Simulation summary

formula  space group  system  functional  remark  result  experiment
In4GaAlP6  Pm  neutral H interstitial, 24-atom cell, from the pure elements  GGA-PBEsol  doubtful: it includes the strain energy of another functional's geometry  defect formation energy 1.37 eV  -
Mg3Sb2P4  P-43m, No. 215  -  GGA-PBEsol  -  unit cell dimension a 6.107 Å; density ρ 3.210 g/cm³; mean nearest-neighbour distance 2.637 Å; mean bond length at the Sb site for 4-fold coordination 2.645 Å  -
ordered Hf0.5Zr0.5O2  P-4m2, No. 115  Zr-site Sb, sublattice concentration 1/4  r²SCAN  -  total magnetization of the cell 1 μ_B; largest on-site spin moment 0.259 μ_B  -
HfTiN  Cmmm  (100) surface, 10.4 Å film  GGA-PBEsol  -  work function Φ 3.66 eV  -
indium bismuthide(110)  F-43m, No. 216  4.8 Å thick  GGA-PBE  -  ionization potential 4.41 eV  -
In3GaGeTe5  C2, No. 5  Te-site Bi (site 5 of 5), sublattice concentration 1/15  rev-vdW-DF2  -  mean density of states in a window of roughly ±0.4 eV centred on EF 0.393 states/eV per atom  -
Sn2Si2SSe7  P1, No. 1  -  PET-MAD-S 1.6 (machine-learned potential)  -  mean atomic volume 28.6 Å³ per atom  -
alumotantite (aluminum tantalate)  -  (010) surface plane, 16.9 Å thick  GGA-PBEsol  -  mean nearest-neighbour distance 1.856 Å; film thickness measured between the outermost atomic centers 15.72 Å; shortest interatomic distance 1.771 Å  -
InAl5N6  R3, No. 146  neutral vacancy on the N sublattice (site 4 of 4), 24-atom cell, μi = μi(pure element)  r²SCAN  -  defect formation energy 6.63 eV  -
Si3Ge  P-4m2  -  optB88-vdW  -  highest Γ-point phonon frequency of the simulation cell 477.7 cm-1; mixing enthalpy (reference states: Ge and Si, both in space group Fd-3m) 26.01 meV per atom  -
TaSnSe4  P2/m, No. 10  isolated sheet, 1-layer-thick film  r2SCAN+rVV10  -  heat of formation -0.57 eV/atom  -
SrCuP  P63/mmc, No. 194  -  GGA-PBEsol  -  mean density of states in a window of roughly ±0.4 eV centred on EF 0.146 states/eV per atom  -
rocksalt scandium nitride(001)  Fm-3m, No. 225  13.4 Å thick  GGA-PBE  doubtful  work function Φ 3.61 eV  -
LaRu2P2(101)  I4/mmm, No. 139  11.3 Å thick  GGA-PBEsol  -  work function Φ 4.69 eV  -
NbSiC2  R3m, No. 160  neutral O in an interstitial position, 28-atom supercell  r²SCAN  -  maximum host-atom displacement Δr_max 0.517 Å  -
Pb3Cd2SeTe4(11-20)  R-3m, No. 166  8.8 Å thick  GGA-PBE  -  ionization potential 4.65 eV  -
PdAuSn8  C222, No. 21  -  MACE-MPA-0 (machine-learned potential)  -  shear modulus (VRH average) 9.89 GPa; Young's modulus E in the Hill approximation 27.91 GPa  -
layered hexagonal aluminum nitride  P63/mmc, No. 194  neutral Al interstitial, N-rich limit, 48-atom supercell  MACE-MPA-0 (machine-learned potential)  doubtful  defect formation energy 6.89 eV  -
AgP2BiSe6  R-3, No. 148  -  r2SCAN+D3(BJ)  -  computed VBM–CBM gap 1.67 eV  band gap = 1.6 eV (an indirect gap, at 20 K, by optical transmission, on a thin flake)
Cu2InGaO4(11-20)  P-3m1, No. 164  4.8 Å thick  GGA-PBE  -  conduction band minimum below the vacuum level 4.41 eV  -
Y2Ni2BiSb(11-20)  R3m, No. 160  4.5 Å thick  BLYP  -  ionization potential 2.91 eV  -
Al3N2As  Imm2  (100) surface, 8.2 Å film  PBE+D3(BJ)  -  ionization potential 5.13 eV  -
tetragonal strontium hafnate  I4/mcm, No. 140  -  r²SCAN  -  density ρ 7.678 g/cm³; mean nearest-neighbour distance 2.179 Å; unit cell dimension a 5.733 Å; lattice parameter c 8.267 Å; mean bond length at the Hf site for 6-fold coordination 2.068 Å  SrHfO3 (perovskite): density = 7.74 g/cm³ (from unit-cell volume)
PdPb2(101)  I4/mcm, No. 140  9.1 Å thick  GGA-PBE  -  work function Φ 3.92 eV  -
MoSeTe  P3m1, No. 156  -  rev-vdW-DF2  -  computed largest eigenvalue gap in the neighborhood of the Fermi level 0.264 eV; computed gap between the highest occupied and lowest unoccupied levels 0.264 eV  -
half-Heusler lithium zinc arsenide  -  -  PBEsol+D3  -  highest Γ-point phonon frequency of the simulation cell 400.4 cm-1  -
NiCu4Al5  Cm  (010) surface, 6.1 Å film  GGA-PBEsol  doubtful: it includes the strain energy of another functional's geometry  specific surface energy 1.61 J m-2  -
Ga2PAs  P3m1  -  GFN1-xTB (tight binding)  -  mean atomic volume 23.2 Å³ per atom  -
ScZr2CN2  P3m1, No. 156  -  DFT-LDA  -  mean density of states in a window of roughly ±0.4 eV centred on EF 0.201 states/eV per atom  -
Zn2NCl  P3m1, No. 156  neutral Cl interstitial, (0001) biaxial strain ε = +2% (indexed on the ordered crystal's axes), 36 atoms per cell  PBE+D3(BJ)  doubtful  largest on-site spin moment 0.577 μ_B  -
Ge2SiC(11-20)  P3m1, No. 156  3.6 Å thick  GGA-PBEsol  doubtful: it includes the strain energy of another functional's geometry  specific surface energy 0.64 J m-2  -
AgCu2(11-20)  P-3m1, No. 164  5.4 Å thick  r²SCAN  -  mean density of states in a window of roughly ±0.2 eV centred on EF 0.389 states/eV per atom  -